Ca₂MgAsN (No. 123) by r2SCAN => calculated bandgap energy 0.00 eV
double perovskite NaLa₂TaO₆ by r2SCAN => calculated bandgap energy 4.54 eV
kesterite Ag₂ZnSnTe₄ by r²SCAN+rVV10 => calculated bandgap energy 0.43 eV
BaCo2V2O8 (I41/acd) by r²SCAN+U => calculated bandgap energy 2.88 eV
Sr₂SnSe₃ (No. 71) by r²SCAN+rVV10 => calculated bandgap energy 1.52 eV
V₃S₄ (No. 176) by r2SCAN => calculated bandgap energy 0.00 eV
AgSnO(AsO4) (C2/c) by r2SCAN => calculated bandgap energy 1.08 eV
OsSbS (P21/c) by r2SCAN => calculated bandgap energy 1.34 eV; vs observed: band gap 1.2 eV (powder, 300 K, handbook value)